Experimentally, Sr2GaTaO6 (I4/m) has a volume of 12.27 Å³/atom (298 K, diffraction). PET-OMat-S (machine-learned potential) predicts that Sr2GaTaO6 (space group I4/m) has a V/N of 12.7 Å³/atom.

PBEsol predicts that WC-type NbN (space group P-6m2) (remark: doubtful: it includes the strain energy of another functional's geometry) has an energy relative to wurtzite of -447.6 meV/atom.

PBEsol gives NiCuAl2 (space group P4/mmm) (+2% [001] uniaxial strain) an average transverse strain of -0.787 %.

LDA gives Pb2SrIrO6 (space group Fm-3m) (at 6 GPa) a D(E) averaged from about 0.2 eV below to about 0.2 eV above EF of 0.522 states/eV per atom.

PBE gives KLaRu2O6 (space group P4/mmm) (+4.5% [100]/[001] shear strain) (remark: doubtful) a spin polarisation in the vicinity of the Fermi level of 13.03 % and a largest single-site spin moment (m_max) of 0.339 μB.

PET-MAD-S 1.6 (machine-learned potential) gives B4PAsSb2 (space group P3m1) an elastic tensor component C44 of 85.14 GPa, a Poisson's ratio (Hill) of 0.185, a Vickers hardness (empirical model) of 15.35 GPa, a polycrystalline longitudinal sound velocity of 7.042 km/s, a polycrystalline shear wave velocity of 4.377 km/s and an elastic-constant Debye temperature TD of 577.8 K.

PET-MAD-S 1.6 (machine-learned potential) gives GaAlSb2 (space group R3m) a lowest zone-center optical phonon frequency (negative if imaginary) of 45.37 cm⁻¹.

GLLB-SC predicts that tetragonal PTO (space group P4mm) (-1.2% (100) biaxial strain) has a calculated minimum direct band gap of 4.107 eV.

SevenNet-0 (machine-learned potential) predicts that Cd2SnSe3 (space group P-3m1) has an arithmetic mean of the Voigt and Reuss shear moduli of 21.87 GPa, an aggregate Young's modulus Y (VRH) of 58.18 GPa, an elastic tensor component C11 of 82.75 GPa, an elastic tensor component C12 of 44.12 GPa, an elastic tensor component C13 of 43.90 GPa and an elastic tensor component C33 of 84.86 GPa.

In the lab, Si0.5Ge0.5 (alloy, amorphous) shows an optical gap of 1.45 eV (film, hydrogenated a-Si,Ge:H, about 50 at.% Ge, glow discharge, Tauc plot). GFN1-xTB (tight binding) predicts that SiGe (space group Iba2) has a calculated band gap of 0.00 eV.

SCAN gives Ba2BiNbO6 (space group P4/mmm) a D(E) averaged from about 0.2 eV below to about 0.2 eV above EF of 0.108 states/eV per atom.

PET-OMat-S (machine-learned potential) predicts that Mn3Al (space group I4/mmm) (-2% (001) biaxial strain) has a V/N of 12.3 Å³/atom.